PET-OMat-S (machine-learned potential) gives Cu8Ag (space group P-31m) an atomic volume of 12.5 Å³ per atom.

PET-OMat-S (machine-learned potential) predicts that V2MoSi2 (space group P4/mbm) has a wavenumber of the lowest-lying optical phonon at the Brillouin zone centre (negative if imaginary) of 115.5 cm-1.

r²SCAN predicts that Sn3NiRu2 (space group Cmmm) (at the lattice parameters of Fe2NiSn3) has a polycrystalline transverse sound velocity of 2.811 km s⁻¹ and a Debye temperature from elastic constants of 356.8 K.

r²SCAN gives Ta7YO19 (space group P-6c2) (+1.5% (0001) biaxial strain, out-of-plane dimension fixed) a wavenumber of the lowest-lying optical phonon at the Brillouin zone centre (negative if imaginary) of 41.42 cm-1, a mean clamped-ion dielectric constant of 5.077, a long-wavelength index of refraction (isotropic average) of 2.253 and an optical anisotropy Δn (n_e − n_o) of 0.040.

r2SCAN+D3(BJ) gives C12H9NOS2 (space group P21/c) (remark: doubtful: the cell isn't fully relaxed) a CBM effective mass of 4.25 m_e.

TASK predicts that B19 AuTi (space group Pmma) (uniaxial strain ∥ [010]: +1.5%) has a total magnetic moment per atom of 0.76 μB/atom.

MACE-MPA-0 (machine-learned potential) predicts that InPd7 (space group I4/mmm) has an atomic volume of 16.0 Å³ per atom.

HSE gives ZnSc2LuN (space group P4/mmm) a wavenumber of the lowest-lying optical phonon at the Brillouin zone centre (negative if imaginary) of 110.9 cm-1.

Experiment gives MnN (theta-MnN, tetragonally distorted NaCl type, I4/mmm) an ordered moment of 3.3 μB (for Mn, 300 K, neutron powder diffraction). DFT-LDA gives MnN (space group I4/mmm) a mean density of states in a window of roughly ±0.4 eV centred on E_F of 0.685 states/eV per atom and a largest on-site spin moment of 2.654 μB.

SevenNet-0 (machine-learned potential) gives PdFeLaSb2 (space group P4/nmm) an atomic volume of 22.0 Å³ per atom.

SevenNet-0 (machine-learned potential) gives ZnIn4P4O (space group R3m) a formation enthalpy of -0.30 eV/atom.

r²SCAN gives Cr4SbP7 (space group P1) a mean density of states in a window of roughly ±0.4 eV centred on E_F of 0.415 states/eV per atom.